compound	symmetry	system	theory	remark	result	measured
NbPt3	Pm-3m	-	r2SCAN	-	lowest q = 0 optical phonon frequency ν_opt (minus sign if imaginary) 101.4 cm-1	-
SrMg2PtPb	No. 42	-	PET-MAD-S 1.6 (machine-learned potential)	-	maximum zone-centre vibrational frequency of the computational cell 279.6 cm-1	-
LiScSeTe	No. 160	-	r2SCAN	-	harmonic mean of the directional hole effective masses 0.368 m_e	-
In10PN	P2/m	-	PBEsol	-	ΔH_f 0.09 eV atom⁻¹	-
SrLiIn4Pd2	No. 71	-	r2SCAN+SOC	-	density of states N(E) averaged over approximately E_F ± 0.2 eV 0.407 states/eV per atom	-
CsMgBiBr6	No. 149	-	LAK	-	ΔH_f -1.54 eV atom⁻¹	-
Ti4ZnInP2	P-6m2	-	r2SCAN	-	calculated electronic band gap 0.00 eV	-
NaCuHgSnSe4	I-4	-	HSE06	-	average volume per atom 27.6 Å³ per atom	-
MgTiNi2	No. 225	-	PBEsol	-	average volume per atom 13.2 Å³ per atom	-
Ti3MoCN	Imm2	-	PBEsol	-	bulk modulus B_0 198 GPa	-
LaRuAsO	No. 129	-	PET-OMat-S (machine-learned potential)	-	average volume per atom 18.4 Å³ per atom	-
PbSnS2	No. 166	+0.5% equibiaxial strain in (0001)	mBJ	-	calculated direct gap E_g,dir 0.542 eV	-
As3PS6	No. 6	-	PET-OMat-S+D3(BJ) (machine-learned potential)	doubtful: it relaxed to a cell whose proportions differ from the given one's by over 8%	ΔH_f -0.18 eV atom⁻¹	-
ZnB2O4	No. 15	-	PBEsol	-	harmonic mean of the directional hole effective masses 1.699 m_e; Voigt–Reuss–Hill shear modulus 62.84 GPa; Young's modulus (Voigt–Reuss–Hill average) 160.8 GPa; isotropic aggregate V_S 3.752 km/s; Debye temperature (elastic) 621.6 K	-
Ti3In2Al	P4/mmm	-	PBEsol	without LO-TO splitting	highest optical phonon frequency at Γ 320 cm-1	-
Ge2C	No. 119	-	PBEsol	-	calculated electronic band gap 0.00 eV	-
MoVS3Se	No. 156	-	SCAN+rVV10	-	density of states N(E) averaged over approximately E_F ± 0.2 eV 0.198 states/eV per atom; spin polarization around the Fermi energy -67.08 %; largest atomic spin magnetic moment 0.985 Bohr magnetons	-
Ag2HgSnS4	No. 121	-	MACE-MPA-0 (machine-learned potential)	-	ΔH_f -0.23 eV atom⁻¹	-
LaRuC2	No. 38	-	PET-OMat-S (machine-learned potential)	-	bulk modulus B_0 135 GPa	-
CrCuTe4	No. 10	+3% equibiaxial strain in (100)	MACE-MPA-0 (machine-learned potential)	-	average volume per atom 27.8 Å³ per atom	-
PoO2	No. 225	under biaxial strain of +3% in the (001) plane, other dimensions fixed	SOGGA	without LO-TO splitting	highest optical phonon frequency at Γ 438 cm-1	-
Co4N	Pm-3m	+2% uniaxial strain along [111], other dimensions held	r2SCAN	without LO-TO splitting	highest optical phonon frequency at Γ 647 cm-1	-
Ga3P2Sb	No. 119	+0.8% equibiaxial strain in (001)	PBEsol	without LO-TO splitting	highest optical phonon frequency at Γ 339 cm-1	Ga3P2Sb (alloy, F-43m): highest zone-centre phonon = 335 cm⁻¹ (film, Raman scattering)
Ba2HfOS3	No. 71	-	MACE-MPA-0 (machine-learned potential)	-	average volume per atom 24.4 Å³ per atom	-
SrZnO2	No. 62	P = 8 GPa	B3LYP	-	lowest q = 0 optical phonon frequency ν_opt (minus sign if imaginary) 41.58 cm-1	-
epsilon-Au3In	-	+1.5% equibiaxial strain in (001)	LDA	-	density of states N(E) averaged over approximately E_F ± 0.2 eV 0.331 states/eV per atom	-
ZrGe	No. 225	-	PBEsol	-	λ_ep 0.206; mean free path of electrons at 300 K 12.19 nm	-
EuLaPd2Sb2	No. 164	-	HSE06	without LO-TO splitting	highest optical phonon frequency at Γ 195 cm-1	-
BaCo2Sb2	I4/mmm	on the lattice of BaRh2Sb2	r2SCAN	-	lowest q = 0 optical phonon frequency ν_opt (minus sign if imaginary) 62.63 cm-1	-
BaMgAlSn2	I-4m2	-	r2SCAN	without LO-TO splitting	highest optical phonon frequency at Γ 245 cm-1	-
MgZn3Se4	No. 156	-	r2SCAN	doubtful	lattice thermal conductivity parallel to c (300 K) 10.56 W m-1 K-1	-
GaAl4AsSb4	R3m	-1.5% biaxial strain in the (0001) plane	PET-MAD-S 1.6 (machine-learned potential)	-	average volume per atom 27.6 Å³ per atom	-